Computed values

* orthorhombic RbAuAs₂ (Cmce, no. 64): r2SCAN+rVV10 E_form -0.37 eV/atom
* triclinic Fe₅O(OH)₃F₆ (P1, no. 1): r2SCAN+U V/N 10.6 Å³/atom
* MnSbO2(OH) (Cc): r2SCAN+U maximum on-site magnetic moment 4.15 μ_B, lowest energy among non-FM spin configurations, referenced to FM -16 meV per magnetic atom
* tetragonal Na₃Pb₄Sn (I4₁22, no. 98), no spin: DFT (r2SCAN) V/N 28.2 Å³/atom
* Mn4SnTe2 (I4/mmm): r2SCAN+rVV10 magnetization M 0.00 Bohr magnetons per atom
* KGaGe2S6 (P1): PBEsol, harmonic minimum PBEsol ω_opt at Γ (< 0 if imaginary) 58 1/cm, highest Γ-point phonon frequency without LO-TO splitting (PBEsol) 403 1/cm, PBEsol-calculated frequency of the lowest-lying cell-doubling phonon (negative for an unstable mode) 32 1/cm, ω_max (PBEsol phonons) 422 1/cm, average phonon wavenumber in GGA-PBEsol 208 1/cm, ω_upper/ω_lower for the first phonon band gap (PBEsol, 1 if none) 1.56
* NiTiWO6 (P312): r2SCAN+U E_form -2.30 eV/atom
* trigonal RbMnIO₆ (P312, no. 149): DFT (r2SCAN) ρ_calc 4.29 g/cc, energy above the convex hull of competing phases -9 meV atom⁻¹, cohesive energy 3.72 eV/atom
* monoclinic Mn(NH₃)₂Cl₂ (C2/m, no. 12): r2SCAN+rVV10 ρ_calc 2.16 g/cc, energy above the convex hull of competing phases -43 meV atom⁻¹, cohesive energy 3.51 eV/atom
* monoclinic LiY₂NiO₆ (P2₁/c, no. 14): DFT (r2SCAN) ρ_calc 5.40 g/cc, energy above the convex hull of competing phases 77 meV atom⁻¹, cohesive energy 5.66 eV/atom, DOS(E_F) 0.65 per eV per atom
* LiAg3O2 (Ibam): DFT (r2SCAN) modulus of rigidity (G) 21 GPa, Young's modulus E 59 GPa
* orthorhombic lutetium oxychloride (Pmmn, no. 59): optB86b-vdW E_form -3.20 eV/atom [measured: LuOCl (phase not stated): formation enthalpy -227 kcal/mol (298 K)]
* monoclinic RbTaO₂(SeO₄) (P2₁/m, no. 11): DFT (r2SCAN) V/N 16.8 Å³/atom
* monoclinic MoSiO₅ (Cc, no. 9): DFT (r2SCAN) V/N 12.8 Å³/atom
* Rb2NiFeO4 (P2221): r2SCAN+U magnetization M 0.00 Bohr magnetons per atom
* trigonal LiMnCrF₆ (P321, no. 150): r2SCAN+U theoretical minimum direct band gap 3.76 eV
* rhombohedral BaSrAsI (R3m, no. 160), gap: G0W0, wavelength: 450, thickness: 500: DFT (r2SCAN) theoretical Kane energy E_P of the lowest direct interband transition 0.49 eV
* LiAlCrVO7 (P1): r2SCAN+U (remark: the magnetic order is undecided) magnetization M 0.09 Bohr magnetons per atom
* cubic cesium metaborate (Fd3̄m, no. 227): hybrid DFT (HSE06) magnetization M 0.00 Bohr magnetons per atom
* orthorhombic LiHo(CN₂)₂ (Pnma, no. 62): r2SCAN+rVV10 modulus of rigidity (G) 13.4 GPa, Young's modulus E 36.8 GPa
* tetragonal Os₄PbB₄ (P4₂/n, no. 86): DFT-PBE ρ_calc 14.36 g/cc, cohesive energy 6.77 eV/atom, DOS(E_F) 0.49 per eV per atom
* AgNO3 (R-3c): hybrid DFT (HSE06) theoretical bandgap energy 3.65 eV
* cotunnite-type TiO2 (Pnma): DFT (r2SCAN) V/N 8.5 Å³/atom [measured: TiO2 (P42/mnm): volume 10.39 Å³/atom (diffraction)]
* monoclinic Na₃BP₂ (C2/c, no. 15): a fit to the RPA's screening (on r2SCAN's bands) screening wave vector 1.07 Å⁻¹
* Mn₂CrO₄ spinel (Fd3̄m, no. 227), double counting: following, kelvin: 600: PBEsol+DMFT at 600 K with no U on the anions spectral weight on magnetic ions normalised to the total at the poorer edge of the DMFT energy gap, assigned 0 if there is no gap or a broad band sets it 58 %
* double perovskite barium indium tantalate: r2SCAN+rVV10 theoretical bandgap energy 4.81 eV
* CrSeCl (P3m1): DFT-PBE E_form -0.84 eV/atom
* orthorhombic Cs₂MgI₃Br (Immm, no. 71): DFT (r2SCAN) ρ_calc 4.08 g/cc, energy above the convex hull of competing phases 24 meV atom⁻¹, cohesive energy 2.82 eV/atom
* orthorhombic Na₂AuAs (Cmcm, no. 63): hybrid DFT (HSE06) theoretical bandgap energy 0.69 eV
* rhombohedral Li₁₅Mg₂Ge₂ (R3̄m, no. 166): DFT-PBE theoretical bandgap energy 0.00 eV
* hexagonal CrRh (P6₃/mmc, no. 194): DFT (r2SCAN) E_form -0.06 eV/atom
* tetragonal KFe₂S₂ (I4/mmm, no. 139): DFT (LDA) E_form -0.85 eV/atom